Calculated properties

r2SCAN gives the (111) L12 Ni3Cu surface (10.1 Å thin film) (remark: doubtful: it includes the strain energy of another functional's geometry) a specific surface energy of 2.00 J m⁻².

PBE predicts that the (100) SnPb4Se5 surface in I4/mmm (6.4 Å thin film) (remark: doubtful: it includes the strain energy of another functional's geometry) has a specific surface energy of 0.52 J m⁻².

LDA gives the (010) surface of HfO2 (hafnium dioxide) in Pca21 (15.1 Å thin film) a conduction band minimum below the vacuum level of 4.07 eV. When HfO2 (phase not stated) is measured, the electron affinity is 2.5 eV.

PBEsol predicts that the (11-20) NbTaHfC3 surface in P3m1 (9.5 Å thin film) has a calculated band gap of 0.00 eV.

LAK predicts that MnNiTiO4 in Imma (remark: not the ground state) has a largest local magnetic moment (spin contribution) of 4.423 μ_B.

HSE06@PBE predicts that the (001) surface of RbF (rubidium fluoride) in Fm-3m (10.9 Å thin film) has a conduction band minimum below the vacuum level of 0.62 eV.

SevenNet-0 (machine-learned potential) gives Bi3Ca8SbO2 in Amm2 a V/N of 26.9 A^3/atom.

r²SCAN+rVV10 predicts that a 2D slab of CdI2-type vanadium(IV) telluride (thickness of 4 layers) has an electron work function of 5.05 eV. In the lab, VTe2 (P-3m1) shows a work function of 4.7 eV (film, 1 layer, (001) face, 300 K, synchrotron photoemission).